DFT results

Cs2NaGaP2 (Ibam)
functional: DD-r²SCANH with spin-orbit coupling
smallest vertical gap relative to the band gap E_g, both from DD-r2SCANH: 0.06 eV

Cr(NH3)2F3 (C2/m)
functional: r²SCAN+rVV10
max. atomic moment: 2.36 Bohr magnetons
magnetization: 0.00 T
energy gain of the FM state over the most stable alternative spin configuration: -20 meV per magnetic atom

TlTaS3 (Cmc21)
functional: DFT-r2SCAN
volume per atom: 25.3 Å³ per atom
experimental value: TlTaS3 (Pnma): volume = 22.97 Å³/atom (diffraction)

manganese(III) fluoride (C2/c)
functional: r²SCAN+U
calculated direct band gap: 0.73 eV

cesium metaphosphate (P2_1)
functional: DFT-r2SCAN
volume per atom: 19.9 Å³ per atom

magnesium hydroxide (P31m)
functional: r²SCAN+rVV10
ΔH_f: -1.84 eV atom⁻¹
experimental value: Mg(OH)2 (amorphous): formation enthalpy = -1.908 eV/atom (298 K)

CaLa4ON4 (Imm2)
functional: DFT-HSE06
volume per atom: 17.8 Å³ per atom

LiCr2O5 (C2/c)
functional: r²SCAN+U
volume per atom: 11.4 Å³ per atom

Cs3NiSiO5 (P21)
functional: r²SCAN+U
remark: the magnetic order is undecided
magnetic moment: 0.10 μB/atom

LiLa3MnSb4 (I212121)
functional: DFT-r2SCAN
volumetric mass density: 6.22 g/cm³
decomposition energy ΔE_d (compound minus competing phases): 166 meV/atom
atomisation energy per atom: 4.00 eV atom⁻¹

Fe5O8 (C2/m)
functional: DFT-r2SCAN
stabilization energy of the lowest collinear or noncollinear state relative to the ferromagnet: 394 meV per magnetic atom

Cs2LiAuF6 (P4/mmm)
functional: DFT-r2SCAN
ΔH_f: -2.28 eV atom⁻¹

LiTbAl6 (Fm-3m)
functional: DFT-r2SCAN
ΔH_f: -0.21 eV atom⁻¹

CeScPSe (R3m)
functional: DFT-PBE
G-modulus: 48 GPa
modulus of elasticity: 118 GPa

BaNi2Sn2 (I4/mmm)
functional: DFT-r2SCAN
ΔH_f: -0.38 eV atom⁻¹

MoSi2O5(AsO4) (P2_1/c)
functional: r²SCAN+U
volume per atom: 13.0 Å³ per atom

Ni2(PO4)Cl (I4_1/amd)
functional: r²SCAN+U
magnetic moment: 0.00 μB/atom

Li2Y2MoO5 (C2/c)
functional: r²SCAN+U
max. atomic moment: 2.19 Bohr magnetons
magnetization: 0.00 T
energy gain of the FM state over the most stable alternative spin configuration: -293 meV per magnetic atom

Hf4O5S3 (R3)
functional: DFT-r2SCAN
volumetric mass density: 8.46 g/cm³
decomposition energy ΔE_d (compound minus competing phases): 108 meV/atom
atomisation energy per atom: 6.99 eV atom⁻¹

cubic dicalcium silicide
functional: a fit to the RPA's screening (on r²SCAN's bands)
inverse screening length μ: 1.12 Å⁻¹

PaO2Cl (P-3m1)
functional: DFT-r2SCAN
magnetic moment: 0.00 μB/atom

MnNiP (P-62m)
functional: DFT-r2SCAN
volumetric mass density: 6.79 g/cm³
decomposition energy ΔE_d (compound minus competing phases): -56 meV/atom
atomisation energy per atom: 4.39 eV atom⁻¹
density of states at the Fermi level: 0.26 per eV per atom

Li4UO5 (I4/m)
functional: DFT-r2SCAN
volumetric mass density: 5.78 g/cm³
decomposition energy ΔE_d (compound minus competing phases): -21 meV/atom
atomisation energy per atom: 5.31 eV atom⁻¹

Na2AgTl (Cmcm)
functional: DFT-r2SCAN
volume per atom: 25.6 Å³ per atom

KLiF2 (C2/c)
functional: DFT-r2SCAN
volumetric mass density: 2.47 g/cm³
decomposition energy ΔE_d (compound minus competing phases): 33 meV/atom
atomisation energy per atom: 4.06 eV atom⁻¹

cesium zirconium iodide (Fm-3m)
functional: r²SCAN+rVV10
volume per atom: 43.4 Å³ per atom

PbTiO3 (Fd-3m)
functional: DFT-r2SCAN
volume per atom: 13.5 Å³ per atom
experimental value: PbTiO3 (P4mm): volume = 12.62 Å³/atom (298 K, diffraction)

iron vanadate (Cmcm)
functional: r²SCAN+U+rVV10
max. atomic moment: 3.99 Bohr magnetons
magnetization: 0.00 T
energy gain of the FM state over the most stable alternative spin configuration: -23 meV per magnetic atom
experimental value: FeVO4 (P-1): ordered moment = 4.51 μB (for Fe, the largest of three sites, along the ellipse's major axis, at 2 K, by neutron diffraction)

AcMgPTe (P21/c)
functional: DFT-r2SCAN
ΔH_f: -1.36 eV atom⁻¹

ThICl3 (I2_12_12_1)
functional: r²SCAN+rVV10
ΔH_f: -2.24 eV atom⁻¹

Tl2PdCl4F2 (I4/mmm)
functional: r²SCAN+rVV10
volumetric mass density: 5.63 g/cm³
decomposition energy ΔE_d (compound minus competing phases): 70 meV/atom
atomisation energy per atom: 3.02 eV atom⁻¹

Bi2O2(SeO3) (Cmc21)
functional: DFT-r2SCAN
decomposition energy ΔE_d (compound minus competing phases): 26 meV/atom